Simulation summary

NaGaGe (space group P6₃/mmc, #194) | r²SCAN | CBM effective mass: 0.40 m_e
BaAgAuS₂ (space group Cmme, #67) | HSE06 | volume per atom: 23 A^3/atom
Hf₂ZrTi₆CN₂ (space group Cm, #8) | r²SCAN | theoretical density: 7.072 g cm⁻³ | mean NN distance: 2.121 Å | a: 7.674 Å | b lattice parameter: 8.552 Å | unit-cell edge length c: 5.560 Å | β (conventional cell): 93.61 deg
1T-VSe₂ | rVV10 | volume per atom: 21 A^3/atom
In₅P₄Sb (space group I4̄m2, #119), -3% biaxial strain in the (001) plane | PET-OMAD-S (machine-learned potential) | E_strain: 11.85 meV atom⁻¹ | mean in-plane stress σ_∥ (positive = tensile): -2.361 GPa
CsRb₃H₄Se₄ (space group P1, #1), -3% uniaxial strain along [100], other dimensions held | r²SCAN | mean NN distance: 2.020 Å | d_min(Rb–first shell): 3.075 Å | longest center-to-vertex distance in the Rb coordination polyhedron: 3.847 Å
InGaS₂ (space group P2₁/m, #11), +1.6% biaxial strain in the (010) plane | HSE06 | computed bandgap: 1.6 eV
MnPt₃O₆ (space group Cmmm, #65) | HISS (remark: not the ground state) | magnetic moment: 0.5 μB per atom
MgLu3O (space group Pm-3m) | LDA | heat of formation: -1.3 eV/atom
wurtzite-derived Zn₂PN₃, +2% uniaxial strain along [100] | GGA-PBEsol | computed bandgap: 2.6 eV; vs experiment: unstrained Zn2PN3 (Cmc21): band gap 4.2 eV (powder, N K-edge X-ray emission and absorption spectroscopy)
SrLaPt₂As₂ (space group P3̄m1, #164) | LDA (remark: doubtful: it includes the strain energy of another functional's geometry) | heat of formation: -1.2 eV/atom
Zr₂Rh₂BiSb (space group P4̄m2, #115) | GGA-PBEsol | volume per atom: 21 A^3/atom
NbAsS (space group Immm, #71), +1.5% uniaxial strain along [001] | r²SCAN | DOS near E_F (about ±0.2 eV): 0.763 states/eV per atom | E_strain: 1.743 meV atom⁻¹ | uniaxial normal stress (compression negative): 2.277 GPa
BaHOAt (space group C2/m, #12) | HSE03 | computed bandgap: 3.8 eV
Mg₂AuGaSe₄ (space group I4̄2m, #121) | PET-OMat-S+D3(BJ) (machine-learned potential) | single-crystal elastic constant C44: 19.55 GPa | ν_H: 0.367 | longitudinal wave velocity of the polycrystalline aggregate: 3.871 km/s | shear sound speed (polycrystalline): 1.776 km/s | θ_D from elastic constants: 203.6 K
Hf2WGa3 (space group R-3m), on the lattice of Hf2WAl3 | LDA | computed bandgap: 0.0 eV
SrCa3O4 (space group Pm-3m) | r²SCAN+D4 | highest phonon frequency at q = 0 for the cell used in the calculation: 409.1 1/cm | mixing energy relative to SrO and CaO in the Fm3̄m structure: 45.48 meV atom⁻¹
Pb₄CdS₄Se (space group R3m, #160) | SevenNet-l3i5 (machine-learned potential) | heat of formation: -0.5 eV/atom
MoN2F4 (space group P-1), +1.6% uniaxial strain along [100], other dimensions held | LDA+SOC | maximum spin magnetic moment on a single atom: 1.648 μ_B | maximum on-site orbital magnetic moment (absolute value): 0.178 μ_B
LiAgGa2Se4 (space group I-4) | N12 | CBM effective mass: 0.15 m_e
MgY₂GeN₄ (space group I4̄2m, #121) | M11-L | CBM effective mass: 0.32 m_e
HfZrN (space group P3m1, #156) | LDA (remark: doubtful: it includes the strain energy of another functional's geometry) | heat of formation: -1.5 eV/atom
Na₃AgI₃Br (space group Pm3̄m, #221) | SevenNet-0 (machine-learned potential) | bulk modulus K: 19 GPa
LaInCu₂O₄ (space group P3̄m1, #164) | SevenNet-l3i5+D3(BJ) (machine-learned potential) | single-crystal elastic constant C44: 8.80 GPa | ν_H: 0.407 | longitudinal wave velocity of the polycrystalline aggregate: 4.876 km/s | shear sound speed (polycrystalline): 1.927 km/s | θ_D from elastic constants: 257.9 K
LaSc₂Ga₂ (space group I4/mmm, #139) | rVV10 (remark: doubtful: it includes the strain energy of another functional's geometry) | heat of formation: -0.5 eV/atom
TaPt (space group P4/mmm, #123) | MACE-MPA-0 (machine-learned potential) | lowest q = 0 optical phonon frequency ν_opt (minus sign if imaginary): 95.38 1/cm
KPS₂ (space group P3̄m1, #164) | LDA | hole effective mass m_h* harmonically averaged over directions: 0.702 m_e | G_VRH: 36.34 GPa | Hill-averaged Young's modulus: 90.12 GPa | single-crystal elastic constant C11: 109.3 GPa | single-crystal elastic constant C12: 29.79 GPa
HfPt4Se9Te (space group P3m1) | r²SCAN+rVV10 | heat of formation: -0.6 eV/atom
AuSBr (space group P1̄, #2) | rVV10 | volume per atom: 26 A^3/atom
VNb₂W₃ (space group P4/mmm, #123) | HSE06 | volume per atom: 16 A^3/atom
HfTa₃C₄ (space group Cmmm, #65) | HSE06 | computed bandgap: 0.0 eV
TiV₂RuN₄ (space group P3̄m1, #164) | HSE06 | DOS near E_F (about ±0.2 eV): 0.289 states/eV per atom